Calculated properties

Formula, Symmetry, Case, expt., Method, Remark, Result
rhombohedral Ge6SnTe8, "R-3, No. 148", -, -, r²SCAN+rVV10, -, lattice constant a 9.739 Å; lattice constant c 16.94 Å; density 5.640 g/cm³; mean distance to the nearest neighbour 2.733 Å
tetragonal Sr2Ru4CuSb3, "P-4m2, No. 115", -, -, r²SCAN, -, calculated band gap 0.00 eV
cubic ReNiSn, "F-43m, No. 216", using the MnNiSn cell parameters, -, DFT-LDA, -, net moment 0.36 μB per atom
trigonal Cs2YScSe4, "P-3m1, No. 164", using the Cs2YScS4 cell parameters, -, DD-PBE0, -, calculated band gap 2.27 eV
orthorhombic NiAg8In5, "Amm2, No. 38", (001) in-plane biaxial strain of -1.5%, -, PET-OMAD-S (machine-learned potential), -, "energy relative to the unstrained cell 3.028 meV/atom; mean in-plane stress, positive in tension -1.911 GPa"
orthorhombic CoRh2Se2S2, "Imma, No. 74", -, -, r²SCAN, -, calculated band gap 0.00 eV
trigonal W2TiSiC4, "P3m1, No. 156", -, -, PET-MAD-S 1.6 (machine-learned potential), -, bulk modulus 204 GPa
tetragonal Hf2Pt2Co2ZnGa, "P-4m2, No. 115", -, -, DFT-LDA, -, density of states within about 0.2 eV of the Fermi level 0.788 states/eV per atom; spin polarisation near the Fermi level -23.98 %; largest spin moment on one atom 0.579 μB
Cs2CrClBr5, I4mm, spins alternating (101) planes, -, AM05, doubtful: it includes the strain energy of another functional's geometry, energy relative to the ferromagnetic start 11.59 meV per Cr atom
Sn2SeTe, -, free-standing 2D crystal, -, HSE, -, lattice constant a 4.351 Å; lattice constant b 4.568 Å; mean distance to the nearest neighbour 2.810 Å; height between the outermost atoms 9.332 Å; shortest distance from Se to its first shell of neighbours 2.727 Å; longest distance from Se to its first shell of neighbours 2.846 Å
tetragonal LiGa2PSe2, "I-4m2, No. 119", -, -, GGA-PBEsol, -, mean electron mass 0.15 electron masses
monoclinic PtNb2S4Se2, "C2/m, No. 12", -, -, HSE06+D3(BJ), doubtful: it includes the strain energy of another functional's geometry, energy of formation -0.97 eV per atom
monoclinic FeCo2Pt4Ni, "P2/m, No. 10", (100) in-plane biaxial strain of -1%, -, GGA-PBEsol, -, longest distance from Ni to its first shell of neighbours 2.648 Å; strain normal to the (100) plane 0.983 %
rhombohedral HfTa3C3Si, "R3m, No. 160", -, -, r²SCAN, -, volume 12.9 Å³ per atom
trigonal BS, "P-3m1, No. 164", -, -, DFT-LDA, -, volume 13.5 Å³ per atom
monoclinic CoPt3, "C2/m, No. 12", spin-parallel state, CoPt3 (Pm-3m): volume 14.06 Å³/atom (diffraction), DFT-LDA, -, volume 13.9 Å³ per atom
monoclinic CuAlS2, "Cm, No. 8", -, CuAlS2 (chalcopyrite): band gap 3.5 eV (approximate), HSE, -, calculated band gap 0.89 eV
rhombohedral BiInSe3, "R3m, No. 160", -, -, r²SCAN+D4, doubtful, mean electron mass 0.19 electron masses
rhombohedral RbIrF6, "R-3m, No. 166", -, -, HSE, -, calculated band gap 1.85 eV
tetragonal InAlPSb, "P-4m2, No. 115", using the GaAlPSb cell parameters, -, r²SCAN, -, calculated band gap 0.57 eV
cubic TiNbF6, "Fm-3m, No. 225", -, -, SCAN, -, calculated band gap 0.00 eV
CdAl2SiO6, R3, -, -, GGA-PBEsol, -, energy of formation -2.49 eV per atom
rhombohedral Al5B2N5P2, "R3m, No. 160", -, -, r²SCAN+rVV10, -, lattice constant a 2.977 Å; lattice constant c 57.29 Å; density 3.270 g/cm³; mean distance to the nearest neighbour 1.952 Å
BiSb3SeTe5, -, "free-standing 2D crystal, +1% in-plane uniaxial strain perpendicular to the shortest lattice vector", -, GGA-PBEsol, doubtful, ionization potential 5.01 eV
hexagonal VPdGa, "P6_3/mmc, No. 194", -, -, r²SCAN, not the ground state; doubtful, density of states within about 0.2 eV of the Fermi level 1.000 states/eV per atom
cubic WCo3, "Pm-3n, No. 223", -, -, r²SCAN, -, energy of formation 0.19 eV per atom
tetragonal Ta4Pt5Pd, "P4/mmm, No. 123", under uniaxial strain of +3% in the [100] direction, -, HSE, -, calculated band gap 0.00 eV
tetragonal HfNi2Si2, "I4/mmm, No. 139", -, -, PET-OMat-S (machine-learned potential), -, volume 13.5 Å³ per atom
Cu4CdAl, C2/m, on the lattice of Cu4ZnAl, -, r²SCAN, doubtful: it relaxed to a cell whose proportions differ from the given one's by over 8%, density of states within about 0.2 eV of the Fermi level 0.242 states/eV per atom
tetragonal Sr2FeTaO6, "P4/mmm, No. 123", (001) in-plane biaxial strain of +2%, -, vdW-DF-cx, doubtful, "energy relative to the unstrained cell 11.29 meV/atom; mean in-plane stress, positive in tension 6.846 GPa"
monoclinic Sn7Si5, "Pm, No. 6", -, -, GGA-PBEsol, -, energy of formation 0.13 eV per atom
trigonal Ni3Nb2S8, "P-3m1, No. 164", -, -, r²SCAN+rVV10, not the ground state, volume 19.9 Å³ per atom